DFT-PBE gives Cd3Al [P4/mmm] (remark: without LO-TO splitting) a highest zone-center phonon of 189 cm-1.
MACE-MPA-0 (machine-learned potential) predicts that Ca₂TiMnO₆ [P4/mmm] (remark: not the ground state; without LO-TO splitting) has a highest zone-center phonon of 725 cm-1.
PET-OMAD-S (machine-learned potential) gives Be₂Zn₂STe₃ [Cm] (remark: without LO-TO splitting) a highest zone-center phonon of 547 cm-1.
DFT-PBE gives wurtzite HgS [P63mc] (-3.6% uniaxial strain along [11-20], other dimensions held) (remark: without LO-TO splitting) a highest zone-center phonon of 281 cm-1. As measured, unstrained HgS (cinnabar, P3121) has a highest zone-centre phonon of 347.6 cm⁻¹ (powder, Raman spectroscopy).
PET-OMat-S (machine-learned potential) predicts that CrNbS₄ [Cmmm] (remark: without LO-TO splitting) has a highest zone-center phonon of 389 cm-1.
PET-OMat-S (machine-learned potential) predicts that TaHf₅C₄Si₂ [P-3m1] (remark: without LO-TO splitting) has a highest zone-center phonon of 645 cm-1.
SevenNet-0 (machine-learned potential) gives MgPb [P4/mmm] (biaxially strained by +3.6% in the (001) plane) (remark: doubtful: it relaxed to a cell whose proportions differ from the given one's by over 8%; without LO-TO splitting) a highest zone-center phonon of 132 cm-1.
rigid-ion Morse (force field) gives BaCaTiSnO₆ [I-4] (remark: without LO-TO splitting) a highest zone-center phonon of 847 cm-1.
PET-OMat-S+D3(BJ) (machine-learned potential) predicts that InGa₃TeSe₃ [P3m1] (remark: without LO-TO splitting) has a highest zone-center phonon of 286 cm-1.
SevenNet-0 (machine-learned potential) predicts that Sn2CGe [R3m] (remark: doubtful: it relaxed to a cell whose proportions differ from the given one's by over 8%; without LO-TO splitting) has a highest zone-center phonon of 493 cm-1.
DFT-r2SCAN gives KNaAl₂Te₄ [I422] (ε_[001] = -3%, uniaxial) (remark: without LO-TO splitting) a highest zone-center phonon of 352 cm-1.
SevenNet-l3i5 (machine-learned potential) predicts that LiBiS₃ [R-3c] (remark: doubtful: it relaxed to a cell whose proportions differ from the given one's by over 8%; without LO-TO splitting) has a highest zone-center phonon of 393 cm-1.